CsLiSe (space group P4/nmm) | HSEsol | computed least direct gap 3.26 eV | density 4.33 g/cm³ | energy above competing phases -30 meV/atom
zircon-type ZrSiO₄ | DFT-HSE06 | computed least direct gap 6.78 eV
Cs2GeF6 (space group P-3m1) | DFT-HSE06 | computed least direct gap 8.54 eV | density 4.37 g/cm³ | energy above competing phases 16 meV/atom; vs lab value: Cs2GeF6 (I1_1, Fm-3m): density 4.1 g/cm³
NaAgS (space group Fddd) | DFT-HSE06 | computed least direct gap 3.07 eV
Sr₂Cu₃O₄Cl₂ (space group I4/mmm) | DFT-HSE06 | computed least direct gap 3.60 eV
Co2SnGeTe2 (space group P21) | DFT-PBE | computed least direct gap 0.44 eV
Tl2CdSiTe4 (space group I-42m) | HSEsol | computed least direct gap 0.93 eV | density 7.17 g/cm³ | energy above competing phases -17 meV/atom; vs lab value: density 7.075 g/cm³ (tetragonal, X-ray density)
LiSbO₃ (space group Fddd) | DFT-HSE06 | computed least direct gap 4.79 eV | density 4.96 g/cm³
AlP (space group Pbca) | DFT-HSE06 | computed least direct gap 3.00 eV; vs lab value: AlP (F-43m): smallest direct gap 3.62 eV (experimental value from Madelung's handbook)
GeO₂ (space group I4̄) | DFT-PBE | computed least direct gap 3.47 eV; vs lab value: GeO2 (rutile, P42/mnm): band gap 4.6 eV
Cd₂ZrSnO₆ (space group R3) | DFT-HSE06 | computed least direct gap 3.70 eV
NaRaSeF (space group R3̄m) | DFT-HSE06 | computed least direct gap 3.42 eV | density 5.19 g/cm³
CsBaCl₃ (space group Cmcm) | DFT-HSE06 | computed least direct gap 6.62 eV
LiZnP (space group P6₃mc) | DFT-HSE06 | computed least direct gap 2.06 eV
Cs₂ZrO₃ (space group Cmcm) | DFT-HSE06 | computed least direct gap 5.40 eV
CsCrO3F (space group P-1) | DFT-r2SCAN | computed least direct gap 3.22 eV
thorianite (ThO₂) | DFT-HSE06 | computed least direct gap 6.23 eV | density 10.09 g/cm³ | energy above competing phases -356 meV/atom; vs lab value: optical gap 6.0 eV (approximate value), density 10 g/cm³ (face-centered cubic, 298 K, x-ray)
SrBe₂N₂ (space group I4/mcm) | DFT-HSE06 | computed least direct gap 3.18 eV
AgMnF₄ (space group P2₁/c) | DFT-PBE | computed least direct gap 1.28 eV
NaTaO₃ (space group R3c) | DFT-r2SCAN | computed least direct gap 3.43 eV; vs lab value: NaTaO3 (perovskite, Pnma): band gap 4.0 eV (approximate)
Li₃LaBi₂ (space group P3̄m1) | DFT-HSE06 | computed least direct gap 1.07 eV
ZrPtC (space group F4̄3m) | DFT-HSE06 | computed least direct gap 0.29 eV
KYTe2 (space group R-3m) | DFT-r2SCAN | computed least direct gap 2.56 eV
KZnSb (space group P6₃/mmc) | HSEsol | computed least direct gap 1.33 eV | density 4.09 g/cm³ | energy above competing phases -101 meV/atom
Ca₂HgO₃ (space group R3̄m) | DFT-r2SCAN | computed least direct gap 3.12 eV
Cs₃Sc₂Br₉ (space group R3̄m) | DFT-HSE06 | computed least direct gap 4.15 eV
Hg₃O₂Cl₂ (space group I2₁3) | HSE06+D3 | computed least direct gap 2.25 eV | density 7.44 g/cm³ | energy above competing phases 105 meV/atom; vs lab value: Hg3O2Cl2 (black monoclinic, P21/c): density 8.53 g/cm³
CsAgTe (space group P4/nmm) | DFT-HSE06 | computed least direct gap 1.80 eV
Sc₃RhO₆ (space group R3̄) | DFT-HSE06 | computed least direct gap 3.87 eV
Cs₅AuSn₄ (space group P4̄m2) | DFT-HSE06 | computed least direct gap 0.69 eV
PbCu₂Sc₂O₅ (space group P2₁/m) | DFT-HSE06 | computed least direct gap 2.35 eV
TaOCl₃ (space group P4₂/mnm) | DFT-HSE06 | computed least direct gap 4.41 eV